TiHf2S2Se4 (C2)
functional: r2SCAN+rVV10
harmonic average of the effective mass of holes over crystal directions: 0.269 m_0

Cu₈Ag intermetallic (I4/mmm)
functional: DFT-PBEsol
near-Fermi-level density of states (DOS, window half-width ≈ 0.2 eV): 0.304 states/eV per atom
modulus of rigidity (Hill average): 53.98 GPa
polycrystalline Young's modulus (Hill): 145.7 GPa
single-crystal elastic constant C11: 252.0 GPa
single-crystal elastic constant C12: 91.34 GPa
single-crystal elastic constant C13: 141.0 GPa

hafnium sulfide HfS₂ (P6₃mc)
functional: rVV10
lowest zone-center optical phonon frequency (negative if imaginary): 18.60 cm⁻¹

RhPt₅ intermetallic (C2/m), +1.2% uniaxial strain along [100]
functional: DFT-PBEsol
lowest zone-center optical phonon frequency (negative if imaginary): 86.10 cm⁻¹

Al₅P₂AsBi₂ (C2)
functional: optPBE-vdW
enthalpy of formation: -0.35 eV/atom

Ga3AlN4 (P-43m), +1.6% uniaxial strain along [001]
functional: DFT-r2SCAN
calculated direct band gap: 2.721 eV
experiment: Ga3AlN4 (alloy, P63mc): band gap 3.95 eV (film, 106 nm, 300 K, spectroscopic ellipsometry)

ordered In₀.₅Ga₀.₅N (P4̄m2)
functional: DFT-PBEsol
V/N: 13.3 Å³/atom

magnesium bismuth oxide MgBi₄O₈ (P1̄), -1% biaxial strain in the (001) plane
functional: GW (G0W0 from HSE06)
calculated direct band gap: 2.634 eV

TlAsF₄ (C2)
functional: SevenNet-l3i5 (machine-learned potential)
remark: without LO-TO splitting
top zone-centre optical mode: 571 cm⁻¹

beryllium zinc sulfide BeZn₂S₃ (Imm2)
functional: DFT-PBEsol
enthalpy of formation: -0.91 eV/atom

gold tin antimonide AuSn₂Sb (R3m)
functional: r2SCAN+SOC
near-Fermi-level density of states (DOS, window half-width ≈ 0.2 eV): 0.497 states/eV per atom
average v_F: 8.416 10⁵ m/s

V₂Ni intermetallic (Fmmm), +2% biaxial strain in the (010) plane, other dimensions held
functional: DFT (LDA)
near-Fermi-level density of states (DOS, window half-width ≈ 0.2 eV): 1.064 states/eV per atom
average v_F: 3.197 10⁵ m/s
E(ε) − E(0): 14.96 meV/atom
mean in-plane normal stress in the tension-positive convention: 9.625 GPa